{"formula": "CdGe2Br6", "sg": "#12", "xc": "DFT (LDA)", "directionally averaged hole effective mass (harmonic mean) [m_0]": 1.300}
{"formula": "TaWMo2C4", "sg": "#25", "xc": "LAK", "volume [Å3/atom]": 10.9}
{"formula": "MgCd3Te2S2", "sg": "#42", "xc": "HSEsol", "directionally averaged hole effective mass (harmonic mean) [m_0]": 0.326, "polycrystalline shear modulus in the Voigt-Reuss-Hill approximation [GPa]": 16.30, "isotropic Young's modulus in the Voigt–Reuss–Hill (VRH) scheme [GPa]": 44.21, "maximum zone-centre vibrational frequency of the computational cell [cm^-1]": 322.3, "mixing energy relative to MgCd3Te4 and MgCd3S4 in the I-42m structure [meV per atom]": 41.36, "Poisson's ratio νH in the Hill approximation": 0.356}
{"formula": "Zr2Nb2VN5", "sg": "P3m1", "case": "on the lattice of Ta2Nb2VN5", "xc": "WC", "calculated band gap [eV]": 0.00}
{"formula": "Ga2SeTe2", "sg": "Imm2", "case": "+3% biaxial strain in the (001) plane", "measured": "unstrained Ga2SeTe2 (defect zincblende, vacancies without long-range order, F-43m): band gap = 1.27 eV (optical transmission and reflectance)", "xc": "DFT-r2SCAN", "calculated minimum vertical band gap [eV]": 1.336}
{"formula": "Zr2N", "sg": "#141", "case": "+4.5% biaxial (001) strain at constant perpendicular cell length", "xc": "r2SCAN+SOC", "density of states N(E) averaged over approximately EF ± 0.2 eV [states/eV per atom]": 0.493, "ΔE vs. the undeformed cell [meV per atom]": 78.88, "mean in-plane stress σ∥ (positive = tensile) [GPa]": 15.09}
{"formula": "Li7TaO6", "sg": "#146", "xc": "DFT-PBEsol", "remark": "without LO-TO splitting", "highest phonon wavenumber at q = 0 (without LO–TO splitting) [cm^-1]": 741}
{"formula": "ordered Ca2Se0.5S2.5", "sg": "#8", "xc": "DFT-r2SCAN", "directionally averaged hole effective mass (harmonic mean) [m_0]": 0.474}
{"formula": "AgCuAl2", "sg": "#119", "xc": "PET-OMat-S (machine-learned potential)", "polycrystalline shear modulus in the Voigt-Reuss-Hill approximation [GPa]": 14.01, "isotropic Young's modulus in the Voigt–Reuss–Hill (VRH) scheme [GPa]": 39.93, "Poisson's ratio νH in the Hill approximation": 0.425, "longitudinal sound velocity vl (polycrystalline) [km s⁻¹]": 4.169, "S-wave velocity of the polycrystalline material [km s⁻¹]": 1.509, "elastic Debye temperature θD [K]": 206.0}
{"formula": "In4TeN3", "sg": "#221", "xc": "DFT (LDA)", "density of states N(E) averaged over approximately EF ± 0.4 eV [states/eV per atom]": 0.148}
{"formula": "Cs2Na2HgAs2", "sg": "#166", "xc": "BLYP+D3(BJ)", "volume [Å3/atom]": 36.6}
{"formula": "ordered Sn0.25Si0.75", "sg": "#115", "xc": "revM11", "calculated band gap [eV]": 4.40}
{"formula": "Ag", "case": "(110)-plane biaxial strain: +0.75%", "xc": "PET-OMAD-S (machine-learned potential)", "ΔE vs. the undeformed cell [meV per atom]": 1.024, "mean in-plane stress σ∥ (positive = tensile) [GPa]": 1.296}
{"formula": "Sc2SbBi", "sg": "#194", "case": "1 GPa", "xc": "r2SCAN+SOC", "calculated band gap [eV]": 0.00}
{"formula": "ZnCdGeSiAs4", "sg": "I-4", "xc": "DFT-PBEsol", "longitudinal sound velocity vl (polycrystalline) [km s⁻¹]": 4.562, "S-wave velocity of the polycrystalline material [km s⁻¹]": 2.457, "elastic Debye temperature θD [K]": 286.8}
{"formula": "K2Mg3SnP4", "sg": "#21", "xc": "DFT-HSE06", "calculated band gap [eV]": 1.81}
{"formula": "K2Li2SnTe4", "sg": "#42", "case": "(001)-plane biaxial strain: +1.2%", "xc": "DFT-PBEsol", "calculated minimum vertical band gap [eV]": 1.157}
{"formula": "PbCd3Se2S2", "sg": "#5", "case": "[001]–[010] shear strain: +1.5%", "xc": "DFT-r2SCAN", "remark": "without LO-TO splitting", "highest phonon wavenumber at q = 0 (without LO–TO splitting) [cm^-1]": 285}
{"formula": "BaScGeF", "sg": "#129", "xc": "SevenNet-0 (machine-learned potential)", "polycrystalline shear modulus in the Voigt-Reuss-Hill approximation [GPa]": 20.29, "isotropic Young's modulus in the Voigt–Reuss–Hill (VRH) scheme [GPa]": 54.37, "second-order elastic constant C11 [GPa]": 79.39, "second-order elastic constant C12 [GPa]": 47.88, "second-order elastic constant C13 [GPa]": 47.71, "second-order elastic constant C33 [GPa]": 66.16}
{"formula": "HfZrCoNi", "sg": "#38", "case": "(001)-plane biaxial strain: -1%", "xc": "r2SCAN+rVV10", "density of states N(E) averaged over approximately EF ± 0.2 eV [states/eV per atom]": 0.758, "average band velocity magnitude at EF [10⁵ m/s]": 3.046, "ΔE vs. the undeformed cell [meV per atom]": 1.706, "mean in-plane stress σ∥ (positive = tensile) [GPa]": -1.867}
{"formula": "ErPtBi", "sg": "#216", "case": "+2% biaxial (001) strain at constant perpendicular cell length", "xc": "DFT-HSE06", "magnetization M [μB per atom]": 1.00}
{"formula": "TiFe4S4", "sg": "#87", "xc": "DFT (LDA)", "magnetization M [μB per atom]": 1.16}
{"formula": "InGa3N3As", "sg": "#156", "xc": "SevenNet-l3i5 (machine-learned potential)", "minimum optical phonon frequency ω_min at the Γ point (imaginary modes negative) [cm^-1]": 49.58}
{"formula": "Cs2NaRhCl6", "sg": "P-3m1", "xc": "DFT-HSE06", "calculated minimum vertical band gap [eV]": 3.565}
{"formula": "Cu3AuI4", "sg": "P-43m", "xc": "N12", "remark": "doubtful", "relative permittivity εr (electronic contribution, averaged over directions)": 6.657, "polarization-averaged long-wavelength refractive index": 2.580}
{"formula": "orthorhombic V2O5", "sg": "#59", "case": "[010]–[100] shear strain: +2.25%", "measured": "unstrained V2O5 (Pmmn): highest zone-centre phonon = 992 cm⁻¹ (Raman spectroscopy)", "xc": "DFT-r2SCAN", "remark": "without LO-TO splitting", "highest phonon wavenumber at q = 0 (without LO–TO splitting) [cm^-1]": 1054}
{"formula": "Ag2MnZrSe4", "sg": "#42", "xc": "optPBE-vdW", "volume [Å3/atom]": 27.7}
{"formula": "ScNaSSe", "sg": "#160", "xc": "LAK", "calculated minimum vertical band gap [eV]": 2.730}
{"formula": "K4Pt2Se3S", "sg": "#5", "xc": "DFT-PBEsol", "relative permittivity εr (electronic contribution, averaged over directions)": 6.087, "polarization-averaged long-wavelength refractive index": 2.467}
{"formula": "TiTaMoAl", "sg": "#216", "xc": "PET-OMAD-S (machine-learned potential)", "incompressibility [GPa]": 171}
{"formula": "Mg6TiO8", "sg": "Fm-3m", "xc": "MS1", "remark": "doubtful", "CBM effective mass [m_0]": 3.12}
{"formula": "Sn2ZrSiO6", "sg": "#146", "xc": "r2SCAN+rVV10", "remark": "doubtful: two programs disagree under rVV10", "lattice constant c [Å]": 20.40}